With MACE-MPA-0 (machine-learned potential), we obtain for InCuAgCo (space group P3m1, #156) an atomic volume of 17 A^3/atom. With DFT (PBE), we obtain for Cd₄SSe₃ (space group Cm, #8) a formation enthalpy of -0.6 eV atom⁻¹. Calculations on 211 MAX phase AlNb₂C with r2SCAN meta-GGA yield a D(E) averaged from about 0.2 eV below to about 0.2 eV above E_F of 0.376 states/eV per atom. Calculations on a (100)-oriented epsilon-SnCu₃ surface (space group Pmmn, #59) (d_slab = 4.3 Å) with DFT (PBEsol) yield a WF of 4.6 eV. With DFT (PBEsol), we obtain for palladium (remark: doubtful) a D(E) averaged from about 0.4 eV below to about 0.4 eV above E_F of 1.619 states/eV per atom. Calculations on a Zn substitutional on In in In₂Y₃N₅ (space group R3̄m, #166) (1-in-6 replacement) with r2SCAN meta-GGA yield a substitutional energy of 1.7 eV. With PW91, we obtain for a (0001)-oriented SnPb₃ surface (space group P6₃/mmc, #194) (d_slab = 8.5 Å) a D(E) averaged from about 0.2 eV below to about 0.2 eV above E_F of 0.906 states/eV per atom. With r2SCAN meta-GGA, we obtain for a (110)-oriented PtCo₂Fe surface (space group Pmmm, #47) (d_slab = 4.2 Å) a magnetic moment per atom of 1.9 μB/atom. With PBE+D3(BJ), we obtain for a sheet of niobium disulfide (space group R3̄m, #166) (1-layer) an energy of cleavage of 0.5 J/m². With PBE0, we obtain for Bi substituting for Sn (site 1 of 2) in K2SnGeSb2 (space group P3m1) (1 in 8) (remark: doubtful) a calculated HOMO-LUMO gap of 0.000 eV, a total magnetic moment per cell of 0.000 μB and a highest spin magnetic moment among all atomic sites of 0.000 μB. With r2SCAN meta-GGA, we obtain for a Co substitutional on Pt in Pt₂Ti₂SiGe (space group P4̄m2, #115) (1-in-8 replacement) (remark: doubtful: the moment doesn't fit the electron count, so bands are partly filled on this k-mesh) a total magnetic moment per cell of 0.756 μB and a highest spin magnetic moment among all atomic sites of 0.102 μB. Calculations on Sn3GeSe8 (space group C2/m) with PBE+D3(BJ) yield a lattice parameter a of 24.76 angstrom, a b-axis lattice constant of 3.788 angstrom and a c-axis length of 6.561 angstrom. With DFT (PBE), we obtain for a sheet of Hf₂N₂ClBr (space group R3m, #160) (1-layer) (remark: doubtful: it includes the strain energy of another functional's geometry) a formation enthalpy of -1.9 eV atom⁻¹. Calculations on a sheet of In₂TeSe (space group R3m, #160) (thickness of 3 layers) with PBE+D3(BJ) (remark: doubtful) yield an EA of 4.3 eV. Calculations on rhodium germanide (space group P6₃mc, #186) with DFT (PBE) yield an atomic volume of 21 A^3/atom. Experimentally, RhGe (Pnma) has a volume of 15.01 Å³/atom (diffraction). Calculations on a Fe substitutional on Si (site 4 of 4) in TiSiC₂ (space group P3m1, #156) (1-in-12 replacement) with DFT-LDA (remark: doubtful: it includes the strain energy of another functional's geometry) yield a substitutional energy of 3.1 eV.